Computed values

According to DFT-HSE06, tetragonal MnPt8 (I4/mmm, #139) (sheared by +2.25% between the [100] and [001] axes) has a calculated band gap of 0.00 eV.

At the DFT (LDA) level, hexagonal molybdenum phosphide (P6_3/mmc, #194) shows a calculated band gap of 0.00 eV. In the lab, MoP (P-6m2) shows a band gap of 0 eV (a metal, no gap).

According to DFT-HSE06, CdGeN2 (R-3m) (remark: doubtful) has a calculated band gap of 0.35 eV.

According to HISS, tetragonal MgZrZn (P4/nmm, #129) has a calculated band gap of 0.00 eV.